WSSe [P-3m1, no. 164], two-dimensional (2D) nanosheet, number of layers: 3
functional: PBE+D3(BJ)
remark: doubtful
ionisation energy: 4.46 eV

ordered Hf0.5Zr0.5Se2 [P-3m1, no. 164], niobium-on-hafnium substitution (Nb_Hf), +1.5% biaxial strain in the (0001) plane, 1/4 doping
functional: rev-vdW-DF2
unit-cell edge length a: 3.784 Å
c lattice constant: 12.19 Å
mean dopant–neighbour distance over the 6 closest atoms: 2.652 Å
ΔV_atom/V_atom: -0.428 %

rubidium fluoride, film, in (001) orientation,, thickness ≈ 11 Å, Ag substituted for the outermost Rb
functional: PBEsol+D3(BJ)
ionisation energy: 6.26 eV

(010) ordered CGe0.5Si2.5 surface [Cm, no. 8], 7.1 Å thin film
functional: GGA-PBE
surface energy: 0.88 J m-2

L10 NiFe [P4/mmm, no. 123], neutral boron interstitial defect (B_i), 32-atom simulation cell
functional: GGA-PBEsol
average DOS within approximately ±0.4 eV of the Fermi level: 0.825 states/eV per atom
spin polarization near the Fermi level: -28.61 %
net spin magnetisation per cell: 48.88 μB
highest spin magnetic moment among all atomic sites: 2.553 μB

Al6AsP2Sb3 [Cm, no. 8], tin-on-arsenic substitution (Sn_As), 1 out of 4
functional: r²SCAN
remark: doubtful: it includes the strain energy of another functional's geometry
ΔE_sub: 1.90 eV

Ca2PbF6 [P-3m1, no. 164]
functional: GGA-PBE
remark: without LO-TO splitting
ω_max(Γ): 374 cm-1

Ga2AlAs3 [Pm, no. 6]
functional: PBE+D3
remark: doubtful: it includes the strain energy of another functional's geometry
E_f: -0.39 eV atom⁻¹

ordered AlP0.5As0.5 [R-3m, no. 166]
functional: GGA-PBE
unit-cell edge length a: 3.637 Å
c lattice constant: 18.27 Å

orthorhombic palladium monosilicide, neutral palladium vacancy (V_Pd), 32-atom simulation cell
functional: GGA-PBEsol
average DOS within approximately ±0.4 eV of the Fermi level: 0.283 states/eV per atom

(10-11) carbon surface [R-3, no. 148], film thickness: 7.1 Å, termination: H
functional: GGA-PBEsol
EA: 1.03 eV

(11-20) delafossite AuAlO2 surface [R-3m, no. 166], 4.3 Å thin film
functional: GGA-PBEsol
EA: 3.97 eV

calcite-type indium orthoborate [R-3c, no. 167]
functional: SCAN
calculated width of the largest electronic gap close to EF: 3.479 eV
calculated ε(lowest unoccupied) − ε(highest occupied): 3.479 eV
observed: band gap 5.4 eV (powder)

(010) tantala surface [Cmmm, no. 65], 6.5 Å thin film
functional: GGA-PBE
remark: doubtful: it includes the strain energy of another functional's geometry
surface energy: 0.62 J m-2

litharge (lead monoxide), two-dimensional (2D) nanosheet, 1 ML
functional: PBE0@PBE
calculated minimum direct band gap: 4.339 eV
observed: bulk PbO (P4/nmm): smallest direct gap 2.84 eV (300 K, optical absorption)

Ti2WN3 [C2/m]
functional: GGA-PBE
unit-cell edge length a: 5.221 Å
b lattice parameter: 9.179 Å
c lattice constant: 2.996 Å
ρ: 9.085 g/cm3
mean nearest-neighbor separation: 2.121 Å
average distance between W and its 6 nearest neighbours: 2.167 Å

AlB5N6 [P31m, no. 157]
functional: GGA-PBEsol
one-third of the trace of the high-frequency dielectric tensor: 4.699
mean long-wavelength refractive index: 2.168
extraordinary minus ordinary refractive index: 0.018

(11-20) KSr2AsI2 surface [P-6m2, no. 187], 4.5 Å thin film
functional: GGA-PBEsol
EA: 2.32 eV

ordered Si0.5Ge0.5 [P3m1, no. 156], neutral copper interstitial defect (Cu_i), 32-atom simulation cell
functional: GGA-PBEsol
calculated ε(lowest unoccupied) − ε(highest occupied): 0.000 eV

MnV [Pm-3m]
functional: GGA-PBEsol
E_f: -0.33 eV atom⁻¹

GaBP2 [R3m]
functional: LAK
remark: doubtful: it includes the strain energy of another functional's geometry
E_f: -0.23 eV atom⁻¹

MgO [Fm-3m], (110) surface, 9.0 Å film
functional: PBEsol+D3(BJ)
calculated band gap Eg: 2.05 eV
observed: bulk MgO (Fm-3m): band gap 7.77 eV (reflectance)

ZnAl2S4 [Fd-3m]
functional: GGA-PBE
ρ: 3.204 g/cm3
mean nearest-neighbor separation: 2.374 Å
unit-cell edge length a: 10.09 Å
average distance between Al and its 6 nearest neighbours: 2.428 Å
observed: density 3.306 g/cm³ (spinel, calculated from lattice parameter), a = 9.988 Å (spinel, low-temperature form)

CuTaO3 [R-3c, no. 167]
functional: RPBE
calculated minimum direct band gap: 0.864 eV
observed: band gap 2.23 eV (powder, diffuse reflectance)

TaNb2CN2 [Immm, no. 71]
functional: GGA-PBE
mean atomic volume: 11.0 Å³/atom

(10-10) palladium silicide surface [P-62m, no. 189], 16.8 Å thin film
functional: SevenNet-0 (machine-learned potential)
surface energy: 1.05 J m-2

TiSnSe3S, sheet
functional: GGA-PBE
E_f: -0.70 eV atom⁻¹

defect chalcopyrite cadmium indium telluride, neutral cadmium self-interstitial (Cd_i), 35-site supercell, all Δμ = 0 relative to the elemental phases
functional: PET-OMat-S+D3(BJ) (machine-learned potential)
formation energy E_f: 0.42 eV

wurtzite GaAs [P63mc], (10-10) surface, 3.5 Å film
functional: GGA-PBEsol
EA: 3.59 eV
observed: GaAs (F-43m): electron affinity 4.07 eV (p-type)

indium(III) sulfide [P6_1, no. 169]
functional: GGA-PBEsol
E_f: -0.56 eV atom⁻¹
observed: In2S3 (I41/amd): formation enthalpy -82.8 kcal/mol (Knudsen mass spectrometry)

ordered GaSe0.5S0.5 [P-3m1, no. 164], two-dimensional (2D) nanosheet, 1 ML
functional: PBE+D3(BJ)
E_f: -0.57 eV atom⁻¹

nickel monosulfide [P-3m1, no. 164], chlorine-on-sulfur substitution (Cl_S), 1 out of 18
functional: r²SCAN
average DOS within approximately ±0.4 eV of the Fermi level: 0.743 states/eV per atom